DFT results

crystal	space group	case	theory	result	measured
CoZnOTe	P3m1, trigonal	-	PBEsol	ρ_calc 6.511 g/cm^3; mean nearest-neighbour distance 2.098 Å; lattice parameter along the a axis 3.493 Å; lattice parameter c 6.467 Å; Te-site bond length averaged over the 4 nearest neighbours 2.605 Å	-
ordered PbTe0.75Se0.25	Pm-3m, cubic	ε_[110] = +2%, uniaxial	PBEsol	ρ_calc 8.312 g/cm^3; mean nearest-neighbour distance 3.175 Å; shortest bond length from Se to its first coordination sphere 3.175 Å; longest Se bond length in the first coordination shell 3.187 Å; average Poisson strain -0.656 %	-
Ca4PtO6	R-3c	-	PBEsol	ρ_calc 5.397 g/cm^3; mean nearest-neighbour distance 2.155 Å; lattice parameter along the a axis 9.279 Å; lattice parameter c 11.18 Å; mean distance between the Ca site and its first-shell neighbors 2.472 Å	a = 9.332, c = 11.264 Å (296 K, diffraction)
NaPF6	Fm-3m	-	PBEsol	ρ_calc 2.313 g/cm^3; mean nearest-neighbour distance 1.705 Å; lattice parameter along the a axis 7.843 Å; P-site bond length averaged over the 6 nearest neighbours 1.620 Å	density 2.505 g/cm³ (cubic), a = 7.61 Å (cubic)
ordered In0.5Al0.5P0.75As0.25	R3m, rhombohedral	-	r2SCAN	ρ_calc 3.968 g/cm^3; mean nearest-neighbour distance 2.442 Å; lattice parameter along the a axis 4.050 Å; lattice parameter c 39.89 Å; Al-site bond length averaged over the 4 nearest neighbours 2.424 Å	-
In2NSb	P3m1	-	r2SCAN	ρ_calc 6.536 g/cm^3; mean nearest-neighbour distance 2.411 Å; lattice parameter along the a axis 3.392 Å; lattice parameter c 27.95 Å; N-site bond length averaged over the 4 nearest neighbours 2.138 Å	-
ZnPbS2	R-3m	-	PBEsol	ρ_calc 6.868 g/cm^3; mean nearest-neighbour distance 2.654 Å; lattice parameter along the a axis 3.823 Å; lattice parameter c 19.29 Å; Pb-site bond length averaged over the 6 nearest neighbours 2.916 Å	-
WPt3Te8	Imm2, orthorhombic	-	rev-vdW-DF2	ρ_calc 9.467 g/cm^3; mean nearest-neighbour distance 2.716 Å; lattice parameter along the a axis 3.747 Å; cell parameter along the b axis 25.40 Å; lattice parameter c 6.598 Å; Pt-site bond length averaged over the 6 nearest neighbours 2.739 Å	-
Sc2AlBiO6	R3, rhombohedral	-	PBEsol	ρ_calc 5.916 g/cm^3; mean nearest-neighbour distance 2.005 Å; lattice parameter along the a axis 5.347 Å; lattice parameter c 14.35 Å; Al-site bond length averaged over the 6 nearest neighbours 1.959 Å	-
SrTiO3	P63/mmc, hexagonal	-	PBEsol	ρ_calc 5.005 g/cm^3; mean nearest-neighbour distance 2.074 Å; lattice parameter along the a axis 5.550 Å; lattice parameter c 13.69 Å; Sr-site bond length averaged over the 12 nearest neighbours 2.800 Å	SrTiO3 (isometric, Pm-3m): density 5.13 g/cm³ (single crystal)
C5Si	P-3m1, trigonal	-	PBEsol	ρ_calc 3.397 g/cm^3; mean nearest-neighbour distance 1.586 Å; lattice parameter along the a axis 2.715 Å; lattice parameter c 13.50 Å; C-site bond length averaged over the 4 nearest neighbours 1.652 Å	-
Rb4RuS4	P-43m	-	PBEsol	ρ_calc 3.362 g/cm^3; mean nearest-neighbour distance 2.706 Å; lattice parameter along the a axis 6.558 Å; Ru-site bond length averaged over the 4 nearest neighbours 2.235 Å	-